{"compound": "Sr₆SeTe₅", "space_group": "C2/m, monoclinic", "method": "r²SCAN", "cell volume per atom [Å^3/atom]": 37}
{"compound": "(001) CoPTe surface", "space_group": "P2₁3, cubic", "system": "5.8 Å thin film", "method": "PBEsol", "IP [eV]": 4.7}
{"compound": "SrInP", "space_group": "P3m1", "system": "neutral In vacancy, 27-atom cell, from the pure elements", "method": "r²SCAN", "remark": "doubtful", "E_form [eV]": 1.6}
{"compound": "ordered Hf₀.₇₅Zr₀.₂₅S₀.₂₅Se₁.₇₅", "space_group": "P3m1, trigonal", "system": "Te incorporated on the Se sublattice (site 7 of 7), 1 of 21 replaced", "method": "HSE06+D3(BJ)", "calculated width of the largest electronic gap close to EF [eV]": 0.724, "calculated gap between the highest occupied and lowest unoccupied levels [eV]": 0.724}
{"compound": "MoSSe", "space_group": "P3m1, trigonal", "method": "rev-vdW-DF2", "calculated width of the largest electronic gap close to EF [eV]": 0.628, "calculated gap between the highest occupied and lowest unoccupied levels [eV]": 0.628, "experiment": "MoSSe (Janus 1H monolayer, P3m1): optical gap = 1.75 eV (monolayer, 77 K, photoluminescence)"}
{"compound": "CdZnSSe", "space_group": "Pmm2", "system": "Ga substituting for Zn (site 2 of 3), 1 in 6", "method": "MS0", "remark": "doubtful: it includes the strain energy of another functional's geometry", "substitutional energy [eV]": 1.4}
{"compound": "ordered Al₀.₃₇₅Ga₀.₆₂₅As₀.₈₇₅Sb₀.₁₂₅", "space_group": "Pm, monoclinic", "method": "MACE-MPA-0+D3(BJ) (machine-learned potential)", "transverse sound velocity vt of the polycrystalline aggregate [km/s]": 2.650, "elastic-constant Debye temperature TD [K]": 307.7}
{"compound": "ordered ZnSe₀.₅Te₀.₅", "space_group": "I4̄2d, tetragonal", "method": "r²SCAN", "formation energy from the elements [eV atom⁻¹]": -0.7}